MgHg2Cd2Te5 (space group I-4m2, #119)
functional: DFT-r2SCAN
mean atomic volume: 35.0 A^3/atom

HfCu2Si2 (space group I4/mmm, #139)
functional: DFT-r2SCAN
computed bandgap energy: 0.00 eV

YHf2N3(10-12) surface (space group P-3m1, #164), slab: large
functional: the study of adsorption in BEEF-vdW (on RPBE's structures)
standard deviation of the hydrogen adsorption energy over the BEEF-vdW ensemble: 0.20 eV
standard deviation of the nitrogen adsorption energy over the BEEF-vdW ensemble: 0.16 eV
BEEF-vdW ensemble standard deviation of E_ads(H) − E_ads(N): 0.10 eV

CsYCdSe3 (space group Cmcm, #63)
functional: r2SCAN+rVV10
D_calc: 5.09 g/cm^3
energy above the convex hull of competing phases: -7 meV atom⁻¹
cohesive energy Ec: 4.04 eV per atom
experimental value: density = 5.114 g/cm³ (orthorhombic, 153 K, calculated from X-ray cell)

1T-ZrS2 (space group P-3m1)
functional: r2SCAN+rVV10
D_calc: 3.76 g/cm^3
energy above the convex hull of competing phases: -55 meV atom⁻¹
cohesive energy Ec: 5.84 eV per atom
experimental value: density = 3.82 g/cm³ (hexagonal, theoretical density), cohesive energy = 5.98 eV per atom (heats of formation)

MgCoNi (space group Amm2)
functional: DFT-r2SCAN
mean atomic volume: 13.1 A^3/atom

TiCu3 (space group Pmmn)
functional: DFT-r2SCAN
net spin moment: 0.00 μB/atom

Nd6Ge3S14 (space group P3, #143)
functional: r2SCAN+rVV10
mean atomic volume: 22.6 A^3/atom

barium selenite (space group P21/m, #11)
functional: DFT-HSE06
enthalpy of formation: -1.94 eV per atom
experimental value: formation enthalpy = -1040.6 kJ/mol (single crystal, 298 K)

Cd4Te3Se (space group I-42m)
functional: DFT-HSE06
computed smallest direct band-gap energy Eg,dir: 1.50 eV

HfGeTe4 (space group Cmc21, #36)
functional: DFT-HSE06
computed bandgap energy: 0.70 eV
experimental value: optical gap = 0.6 eV (assuming an indirect gap, at room temperature, from a Tauc plot of absorption)

CoAl2(111) surface (space group Fd-3m, #227)
functional: RPA, on RPBE's structures
CO adsorption energy E_ads calculated within the random-phase approximation (RPA): -1.29 eV

Pd3Sb2P (space group Cmc21, #36)
functional: DFT-r2SCAN
rigidity modulus: 35 GPa
elastic modulus (E): 96 GPa

La4PtCu3 (space group Pmm2, #25)
functional: DFT-r2SCAN
enthalpy of formation: -0.43 eV per atom

Pd5Ge2 (space group C2/c), interstitial C
functional: DFT-r2SCAN
interstitial carbon binding energy: -2.25 eV
volume change on inserting one C atom: 9.0 Å³
C-induced change in net cell magnetic moment (one atom added): 0.00 μB

neodymium hydroxychloride (space group P21/m, #11)
functional: DFT-r2SCAN
mean atomic volume: 12.7 A^3/atom
experimental value: volume = 12.58 Å³/atom (diffraction)